GLLB-SC gives orthorhombic CaGe6N8 (Imm2, No. 44) a theoretical smallest direct gap of 5.206 eV.

r2SCAN gives tetragonal CdSnO2 (P4mm, No. 99) a theoretical smallest direct gap of 1.250 eV.

HSE06@PBE predicts that rhombohedral Na2HCl (R-3m, No. 166) has a theoretical smallest direct gap of 5.182 eV.

B3PW91 gives ε-indium(II) selenide a theoretical smallest direct gap of 1.351 eV. Measurements on it find a band gap of 1.31 eV (4 K, near-band-edge photoluminescence peak).

mBJ predicts that hexagonal Y2GaAlO6 (P-6m2, No. 187) has a theoretical smallest direct gap of 5.299 eV.

r2SCAN predicts that monoclinic InCu7O4 (P2/m, No. 10) (biaxial ε∥ = +1.5%, (100) plane) has a theoretical smallest direct gap of 0.749 eV.

LDA predicts that stannite Cu2CdSiTe4 (I-42m) (at 8 GPa) has a theoretical smallest direct gap of 0.617 eV.

HSE06@PBE predicts that Ga2Se3 (P6122) (at 1.5 GPa) has a theoretical smallest direct gap of 2.234 eV. When Ga2Se3 (α, sphalerite, F-43m) at ambient pressure is measured, the smallest direct gap is 2.1 eV.

PBE+D3(BJ) predicts that MoW3S8 (Imm2) (-3% biaxial strain in the (010) plane, other dimensions held) has a theoretical smallest direct gap of 1.320 eV. In the lab, Mo0.25W0.75S2 (alloy, P63/mmc) shows an optical gap of 1.9 eV (1 layer, reflectance contrast at room temperature).

r2SCAN+D3(BJ) predicts that monoclinic Sn5S3Se7 (Cm, No. 8) has a theoretical smallest direct gap of 1.066 eV.

HSE06@PBE gives willemite-II trisilicon tetranitride ([001], [110] shear strain component = +1.12%) a theoretical smallest direct gap of 5.598 eV. Measurements on unstrained Si3N4 (Fd-3m) find a band gap of 5.05 eV.

HSEsol gives zincblende indium mononitride (biaxial ε∥ = -3%, (001) plane) a theoretical smallest direct gap of 0.308 eV. Experiment gives unstrained InN (zincblende, F-43m) a band gap of 0.61 eV (direct).

HSE06 predicts that Cd8Se3Te5 (Pm) (Pm order with 50% unlike pairs) has a theoretical smallest direct gap of 1.256 eV.

revPBE gives elemental silicon a theoretical smallest direct gap of 2.651 eV. In experiments on it, the smallest direct gap is 3.5 eV (298 K, at zone centre).

PBEsol+D3 predicts that 3C-SiC (F-43m) has a theoretical smallest direct gap of 4.523 eV. As measured, it has a smallest direct gap of 6.0 eV (cubic, 300 K).

HSE06@PBE gives tetragonal hafnium zirconate (P-4m2, No. 115) ([110], [001] shear strain component = +1.12%) a theoretical smallest direct gap of 6.352 eV.

PBEsol predicts that Cs2AgInCl6 double perovskite (Fm-3m) (+3% biaxial strain in the (001) plane) has a theoretical smallest direct gap of 0.845 eV.

HSE06 gives stannite Cu2CdSnTe4 (biaxial ε∥ = +2.4%, (001) plane) a theoretical smallest direct gap of 0.586 eV.

HSE06@PBE predicts that monoclinic Mg2CdSnO4 (Pm, No. 6) has a theoretical smallest direct gap of 1.536 eV.

GW (G₀W₀@PBEsol) gives InGa2AlP4 (P-4m2) (+4.5% uniaxial strain along [001], other dimensions held) a theoretical smallest direct gap of 1.854 eV.

HSE06@PBE predicts that Mg4CdZnAs4 (Pm) (-1.5% biaxial strain in the (100) plane, other dimensions held) has a theoretical smallest direct gap of 1.176 eV.

PBE0@PBE predicts that rhombohedral InGaSe2 (R3m, No. 160) (remark: doubtful: the step to a band edge, which was taken from another method's bands, may not hold here) has a theoretical smallest direct gap of 1.577 eV.

HSE06@PBE gives monoclinic GaAlAs2 (Cm, No. 8) a theoretical smallest direct gap of 1.887 eV.

LDA gives Mg4H7F (Amm2) (-1.5% uniaxial strain along [010], other dimensions held) a theoretical smallest direct gap of 4.406 eV.